First-principles data

hcp Ag (space group #194), biaxially strained by -3.6% in the (0001) plane, cell otherwise fixed / PET-OMAD-S (machine-learned potential) (remark: without LO-TO splitting) / highest zone-center phonon frequency 195 cm-1
chalcopyrite AgGaSe2 (space group #122) / DFT (LDA) (remark: without LO-TO splitting) / highest zone-center phonon frequency 248 cm-1; vs measured: highest zone-centre phonon 252.1 cm⁻¹ (polarised infrared spectroscopy)
gallium selenide (GaSe), atomically thin sheet, in-plane εxx = εyy = +0.75% / PBEsol+D3 (remark: without LO-TO splitting) / highest zone-center phonon frequency 316 cm-1
B6P (space group #166), under 6 GPa pressure / DFT-PBE (remark: without LO-TO splitting) / highest zone-center phonon frequency 1077 cm-1
EuGe2-type CaSi2, (11-20) biaxial strain, ε = -2.25% / MACE-MPA-0 (machine-learned potential) (remark: without LO-TO splitting) / highest zone-center phonon frequency 415 cm-1; vs measured: unstrained CaSi2 (layered Zintl phase, R-3m): highest zone-centre phonon 415 cm⁻¹ (powder, Raman spectroscopy)
TaNiSi (space group F-43m) / optB88-vdW (remark: without LO-TO splitting) / highest zone-center phonon frequency 293 cm-1
lithium strontium indium phosphide (LiSrIn3P4) (space group #215) / DFT-PBEsol (remark: without LO-TO splitting) / highest zone-center phonon frequency 403 cm-1
Zn3S2Te (space group #156) / SevenNet-0 (machine-learned potential) (remark: without LO-TO splitting) / highest zone-center phonon frequency 282 cm-1
ZnN2H4S (space group #4) / DFT-PBEsol (remark: without LO-TO splitting) / highest zone-center phonon frequency 3324 cm-1
In2ClBr (space group #38) / PET-MAD-S 1.6 (machine-learned potential) (remark: without LO-TO splitting) / highest zone-center phonon frequency 125 cm-1
magnesium cadmium zinc selenide (MgCdZnSe3) (space group #156), in the MgCdZnS3 lattice / DFT-PBEsol (remark: without LO-TO splitting) / highest zone-center phonon frequency 369 cm-1
Cu2SeTe (space group #187), under uniaxial strain of +1.6% in the [0001] direction / PET-OMAD-S (machine-learned potential) (remark: without LO-TO splitting) / highest zone-center phonon frequency 177 cm-1
CSi5N8 (space group #216) / PET-OMAD-S (machine-learned potential) (remark: without LO-TO splitting) / highest zone-center phonon frequency 1044 cm-1
K3ClI2 (space group P-3m1), +1.2% biaxial strain in the (11-20) plane / DFT-PBEsol (remark: without LO-TO splitting) / highest zone-center phonon frequency 149 cm-1
TaNb3N4 (space group P-6m2) / MACE-MPA-0 (machine-learned potential) (remark: without LO-TO splitting) / highest zone-center phonon frequency 624 cm-1
intermetallic ZrAg2 (space group #139) / DFT-PBE (remark: without LO-TO splitting) / highest zone-center phonon frequency 180 cm-1
PbGeC2 (space group #115) / DFT-PBEsol (remark: without LO-TO splitting) / highest zone-center phonon frequency 633 cm-1
Sb, atomically thin sheet / DFT (LDA) (remark: without LO-TO splitting) / highest zone-center phonon frequency 209 cm-1
RhCuAl4 (space group P4/mmm) / MACE-MPA-0 (machine-learned potential) (remark: without LO-TO splitting) / highest zone-center phonon frequency 346 cm-1
zinc-blende ZnS, biaxially strained by +1% in the (001) plane, cell otherwise fixed / DFT-PBEsol (remark: without LO-TO splitting) / highest zone-center phonon frequency 272 cm-1; vs measured: unstrained ZnS (F-43m): highest zone-centre phonon 278 cm⁻¹ (at 16 K, by Raman scattering)
rubidium sodium selenide (Rb5NaSe3) (space group #189) / DFT-PBE (remark: without LO-TO splitting) / highest zone-center phonon frequency 221 cm-1
SbNbO4 (space group Cmmm), at 12 GPa / DFT (LDA) (remark: without LO-TO splitting) / highest zone-center phonon frequency 671 cm-1
strontium titanium oxide (SrTiO3) (space group #99) / rigid-ion Morse (force field) (remark: doubtful; without LO-TO splitting) / highest zone-center phonon frequency 691 cm-1; vs measured: SrTiO3 (cubic perovskite, Pm-3m): highest zone-centre phonon 546.1 cm⁻¹ (single crystal, 300 K, FTIR reflectivity)
hexagonal GaN, biaxially strained by +3% in the (11-20) plane, cell otherwise fixed / Tersoff (force field) (remark: without LO-TO splitting) / highest zone-center phonon frequency 726 cm-1; vs measured: unstrained GaN (P63mc): highest zone-centre phonon 692 cm⁻¹ (300 K, inelastic x-ray scattering)